Calculated properties

MgTi3N4(201) surface (space group Cmmm, no. 65) was studied in r²SCAN, where its work function equals 2.78 eV.
MnP2O7 (space group P63/m, no. 176) was studied in r2SCAN+U (remark: the magnetic order is undecided), where its largest atomic moment equals 2.58 μB, its magnetisation equals 0.29 T and its lead of parallel spins over the best other order equals 0.0 meV per magnetic atom.
TlGaTe2 (space group I4/mcm, no. 140) (without spin polarization) was studied in r²SCAN, where its volume equals 31.1 Å³/atom. Measurements on TlGaTe2 (I4/mcm) find a volume of 30.48 Å³/atom (diffraction).
Within r²SCAN, ZrMnSi (space group Pnma) is found to have a volume of 16.3 Å³/atom.
Within r²SCAN, Ca2SnO4(001) surface (space group Pbca, no. 61) is found to have an ionization energy of 4.77 eV.
Within r2SCAN+rVV10, LaWBO6 (space group P21) is found to have a volume of 12.7 Å³/atom.
Within r²SCAN, Ba2PbSb2O8 (space group R-3m) is found to have an energy of formation of -1.97 eV/atom.
Within r2SCAN+rVV10, La4Ru2Cl (space group R-3m, no. 166) is found to have a net moment of 0.00 μB/atom.
Within r²SCAN, CuBC4N4 (space group F-43m, no. 216) is found to have a density of 0.94 g/cm³ and a cohesive energy of 5.74 eV/atom. In the lab, CuBC4N4 (P-43m) shows a density of 1.94 g/cm³ (experimental density, not X-ray).
Within HSE06, Ag2CdGeTe4 (space group I-4, no. 82) is found to have a calculated least direct gap of 0.82 eV.
HgIn2Se2 (space group R-3m, no. 166) was studied in vdW-DF3-opt2, where its net moment equals 0.00 μB/atom.
rhombohedral GeTe was studied in the study of doping limits (r2SCAN+rVV10, against HSE06's band edges), where its n-type doping limit below the conduction-band bottom equals 0.66 eV and its p-type doping limit above the valence-band top equals -0.44 eV.
PtO2 (space group Pa-3, no. 205) was studied in r²SCAN, where its energy of formation equals -0.57 eV/atom. When PtO2 (phase not stated) is measured, the formation enthalpy is -133.98 kJ/mol (298 K).
Cd5TeS4 (space group I-4m2, no. 119) was studied in HSE06 with spin-orbit coupling where it matters, averaged at 300 K, over all directions, where its mean hole mass in HSE06 equals 0.63 mₑ.
Bi8HgCd7Se20 (space group P3m1, no. 156) (without spin polarization) was studied in r2SCAN+rVV10, where its density equals 7.47 g/cm³ and its cohesive energy equals 2.87 eV/atom.
CsCrO3Cl (space group P21/c, no. 14) was studied in r2SCAN+rVV10, where its mean surface energy of the equilibrium shape equals 0.20 J/m², its share of the equilibrium shape on its main form of face equals 31 %, its flatness of the equilibrium shape equals 1.22, its elongation of the equilibrium shape equals 1.33, its sphericity of the equilibrium shape equals 0.90 and its formation energy of a 5 nm particle equals -1.908 eV per atom.
Within r²SCAN, Fe4CoAl5 (space group P4/mmm, no. 123) is found to have a volume of 12.3 Å³/atom.
MgZr2N3 (space group Pnma) was studied in r²SCAN, where its energy of formation equals -1.75 eV/atom.
Nb3Mo (space group Fm-3m, no. 225) was studied in r²SCAN, where its energy of formation equals -0.05 eV/atom.
Within r2SCAN+rVV10, alpha-Sr2P2O7 is found to have a density of 3.71 g/cm³, an energy above competing phases of -13 meV/atom and a cohesive energy of 5.88 eV/atom. Experiment gives Sr2P2O7 (α, Pna21) a density of 3.65 g/cm³ (X-ray).
The (11-21) surface of LaNi2Rh3 (space group P6/mmm) (no spin) was studied in r²SCAN, where its work function equals 4.15 eV.
CuMg2InSe4 (space group Cm, no. 8) was studied in r²SCAN, where its shear modulus equals 19 GPa and its Young's modulus equals 51 GPa.
Pd16ZnSi15 (space group Cm, no. 8) was studied in r²SCAN, where its density equals 7.70 g/cm³, its energy above competing phases equals -4 meV/atom, its cohesive energy equals 4.81 eV/atom and its states at Fermi level equals 0.24 per eV per atom.
Within r2SCAN, against HSE06's band edges, yttrium substituting for tellurium (YTe) in TeSO4 (space group Cc, no. 9) is found to have a defect's acceptor level, above the valence-band top of 1.06 eV and a defect's deepest level, from the nearer band edge of 1.06 eV.